DFT results

PET-OMat-S (machine-learned potential) gives trigonal Ga2AlN3 (P-3m1) an elastic modulus C44 of 122.1 GPa. PBEsol+D3(BJ) gives a two-dimensional (2D) nanosheet of GaS (biaxially strained in plane by +4.8%) a calculated electronic band gap of 1.77 eV. PBE+D4 gives ferroelectric NaNO2 ((100) plane strained biaxially by -2.4%) an E_strained − E_unstrained of 3.266 meV/atom and a mean in-plane stress (negative in compression) of -1.623 GPa. MACE-MPA-0 (machine-learned potential) gives rhombohedral Li4Au2GaPb (R3m) ((10-10) plane strained biaxially by -1%) a volume per atom of 16.8 Å^3/atom. PBE+U gives GdIr3B4 (P63/m) a heat of formation of -0.45 eV per atom. DFT-PBE predicts that SrAg4PbO4 (C2) (+1.5% biaxial strain in the (010) plane) has a cell parameter a of 9.061 Å, a length of lattice vector b of 8.777 Å, a c-axis lattice parameter of 6.508 Å, a ρ of 6.830 g/cm3, a mean NN distance of 2.147 Å and a minimum first-shell coordination distance d_min of Ag of 2.089 Å. GFN1-xTB (tight binding) predicts that WMo3S6Se2 (Cm) (at 4 GPa) (remark: doubtful) has an electron effective mass m* of 1.12 m_0. DFT-PBE predicts that Li8Se3O (Pm-3m) (on the lattice of Li8S3O) (remark: doubtful) has a harmonic mean of the directional hole effective masses of 0.797 m_0. rev-vdW-DF2 gives PbSnS2 (P3m1) a ρ of 5.132 g/cm3, a mean NN distance of 2.788 Å, a cell parameter a of 4.941 Å, a c-axis lattice parameter of 5.969 Å and a ⟨dNN⟩ (Sn site, 4-fold coordination) of 2.820 Å. In the lab, PbSnS2 (teallite, Pnma) shows a density of 6.36 g/cm³. DFT-r2SCAN predicts that perovskite BaZrS3 (Pnma) (+3% biaxial strain in the (100) plane, other dimensions held) (remark: without LO-TO splitting) has a highest phonon wavenumber at q = 0 (without LO–TO splitting) of 355 1/cm. GW (G₀W₀@PBE) gives trigonal ordered Sc0.5In0.5N (P3m1) a calculated electronic band gap of 2.02 eV. DFT-PBEsol gives MoCoSi (F-43m) a K0 of 223 GPa. PET-OMat-S (machine-learned potential) gives half-Heusler NbFeBi (remark: without LO-TO splitting) a highest phonon wavenumber at q = 0 (without LO–TO splitting) of 243 1/cm. DFT-PBE predicts that cubic SnS2 (Fd-3m) (remark: doubtful) has a static k value of 14.0. When SnS2 (P-3m1) is measured, the static permittivity is 6.2 (along c). PW91 gives tetragonal Sn2PbSi (P-4m2) (in the unit cell of Sn2GeSi) (remark: doubtful) a near-Fermi-level density of states (DOS, window half-width ≈ 0.2 eV) of 0.081 states/eV per atom. DFT-r2SCAN predicts that In4GaNAs4 (I4mm) (remark: doubtful) has a near-Fermi-level density of states (DOS, window half-width ≈ 0.2 eV) of 0.395 states/eV per atom. revTPSS gives rhombohedral Li3Fe3PdO8 (R-3m) ((0001) plane strained biaxially by +0.8%) a largest local magnetic moment (spin contribution) of 4.032 Bohr magnetons. DFT-PBE predicts that trigonal Ag9InAuBi (P3m1) has a ρ of 10.71 g/cm3, a mean NN distance of 2.937 Å, a cell parameter a of 6.030 Å, a c-axis lattice parameter of 7.344 Å and a ⟨dNN⟩ (Au site, 12-fold coordination) of 2.977 Å. LDA (VWN) gives trigonal Cd2MgSe3 (P3m1) (+4.5% uniaxial strain parallel to [1-100]) a calculated minimum vertical band gap of 0.659 eV. DFT-PBEsol gives orthorhombic RuCo3PdSi10 (Imm2) a heat of formation of -0.48 eV per atom. DFT-PBE predicts that monoclinic Be5ZnO6 (Cm) ((001) plane strained biaxially by -1%) has a longest Be–X distance (X = first-shell neighbor) of 1.718 Å and an out-of-plane strain ε⊥ for the (001) orientation of 0.508 %. DFT-PBEsol gives CrTiNbN3 (P3m1) (-2% biaxial strain in the (0001) plane) a near-Fermi-level density of states (DOS, window half-width ≈ 0.2 eV) of 0.433 states/eV per atom, an electron spin polarization in an energy window around EF of 0.65 %, a largest local magnetic moment (spin contribution) of 2.210 Bohr magnetons, an E_strained − E_unstrained of 12.66 meV/atom and a mean in-plane stress (negative in compression) of -10.55 GPa. DFT-PBEsol gives monoclinic PbCdSe2O6 (Pm) a volume per atom of 14.5 Å^3/atom. DFT-HSE06 gives tetragonal MgFe2O4 (I4_1/amd) (-1.6% uniaxial strain parallel to [100]) a largest local magnetic moment (spin contribution) of 4.215 Bohr magnetons. When MgFe2O4 (spinel, Fd-3m) is measured, the ordered moment is 2.48 μB (for Fe, Fe3+ on octahedral B site, 14 mol% Mg on A sites, neutron diffraction).